Compound & Symmetry & Case & Theory & Remark & Result & measured \\
\hline
RuNi$_{2}$Pt$_{2}$Pd & #123 & (001) in-plane biaxial strain of -2% & LDA & - & electronic density of states near the Fermi level (within about 0.2 eV) 1.562 states/eV per atom; spin polarization P close to the Fermi level -27.58 %; maximum atom-resolved spin moment 0.433 μB & - \\
Fe$_{4}$RhPd$_{2}$Ni & #123 & - & AM05 & - & electronic density of states near the Fermi level (within about 0.2 eV) 0.864 states/eV per atom; spin polarization P close to the Fermi level -28.01 %; maximum atom-resolved spin moment 2.752 μB & - \\
Sc$_{2}$S$_{2}$Te & #71 & - & rev-vdW-DF2 & - & ΔE$_{f}$ -1.86 eV per atom & - \\
HfV8Mo2W & P3m1 & at 2.5 GPa & r²SCAN & - & electronic density of states near the Fermi level (within about 0.4 eV) 0.696 states/eV per atom & - \\
RbTiBr$_{3}$ & #194 & - & LDA & - & ΔE$_{f}$ -1.76 eV per atom & - \\
Ni5Cu7 & Cmmm & - & HSE12s & - & electronic density of states near the Fermi level (within about 0.4 eV) 0.238 states/eV per atom; spin polarization P close to the Fermi level -9.44 %; maximum atom-resolved spin moment 1.036 μB & - \\
TiIr$_{3}$Ga$_{2}$ & #123 & P = 5 GPa & PBEsol+DMFT & - & computed VBM–CBM gap 0.00 eV & - \\
NiV$_{2}$S$_{4}$ & #12 & - & MACE-MPA-0 (machine-learned potential) & - & average volume per atom 14.8 A^3/atom & - \\
Pb$_{3}$Hg$_{2}$S$_{5}$ & #160 & - & r2SCAN+rVV10 & - & direction-averaged hole mass m$_{h}$ (harmonic mean) 0.867 m₀ & - \\
MgSn$_{4}$N$_{5}$ & #71 & - & PBEsol & without LO-TO splitting & highest-frequency Γ mode without LO–TO splitting 466 1/cm & - \\
HfMnRhFe & P4222 & - & PBEsol & - & net magnetization 1.06 μB per atom & - \\
Ga$_{2}$SeTe$_{2}$ & #44 & uniaxial ε_[100] = +2.25%, ε$_{⊥}$ = 0 & GLLB-SC & - & direction-averaged hole mass m$_{h}$ (harmonic mean) 0.364 m₀ & - \\
MgZn4Se2Te3 & R3m & +2% uniaxial strain along [11-20] & SG4 & - & computed VBM–CBM gap 0.54 eV & - \\
Sr$_{2}$LaTaO$_{6}$ & #148 & - & PBEsol & - & elastic stiffness c33 184.3 GPa; elastic stiffness c44 38.62 GPa; VRH Poisson's ratio 0.335; longitudinal wave speed c$_{L}$ in a polycrystal 5.425 km/s; v$_{t}$ (polycrystal) 2.705 km/s; θ$_{D}$ from the mean sound velocity 366.1 K & - \\
Mg$_{2}$CdZn$_{4}$O$_{7}$ & #160 & under uniaxial strain of -3% in the [0001] direction & PBEsol & - & direction-averaged hole mass m$_{h}$ (harmonic mean) 0.542 m₀; strain energy 6.121 meV atom⁻¹; uniaxial stress (+ tensile, − compressive) -4.970 GPa & - \\
Fe$_{6}$CN$_{2}$ & #162 & - & SevenNet-0 (machine-learned potential) & without LO-TO splitting & highest-frequency Γ mode without LO–TO splitting 513 1/cm & - \\
Al$_{5}$PSb$_{4}$ & #82 & - & PBEsol & - & lowest optical phonon frequency at Γ (imaginary shown as negative) 79.60 1/cm & - \\
lead zirconate titanate 50/50 (Pb$_{2}$ZrTiO$_{6}$) & #123 & - & QSGW & - & onset of the high-absorption region (α ≥ 10/μm) 4.511 eV; spectral reflectance at 589 nm 18.16 %; index of refraction at 589 nm 2.485; extinction coefficient at 589 nm 0.000; index of refraction at 193 nm 2.968; extinction coefficient at 193 nm 1.611 & PbZr0.5Ti0.5O3 (alloy, P4mm): refractive index = 2.54 (film, ellipsometry at 633 nm) \\
cadmium germanium nitride (CdGeN$_{2}$) & #166 & - & MACE-MPA-0 (machine-learned potential) & - & lowest optical phonon frequency at Γ (imaginary shown as negative) 97.44 1/cm & - \\
CeCu₂Si₂ & I4/mmm, tetragonal & - & PBEsol & - & ΔE$_{f}$ -0.60 eV per atom & - \\
TiNb$_{2}$MoS$_{8}$ & #44 & P = 1.5 GPa & rev-vdW-DF2 & - & average volume per atom 18.2 A^3/atom & - \\
Ga$_{4}$As$_{3}$P & #215 & - & r²SCAN & - & VRH Poisson's ratio 0.232; empirically predicted hardness H$_{V}$ 7.656 GPa; longitudinal wave speed c$_{L}$ in a polycrystal 5.374 km/s; v$_{t}$ (polycrystal) 3.175 km/s; θ$_{D}$ from the mean sound velocity 373.4 K & - \\
TlSnGaF$_{6}$ & #143 & - & rev-vdW-DF2 & - & computed VBM–CBM gap 4.16 eV & - \\
Co4P4Se3S & R3 & +1% biaxial strain in the (11-20) plane & PBEsol & - & average volume per atom 14.0 A^3/atom & - \\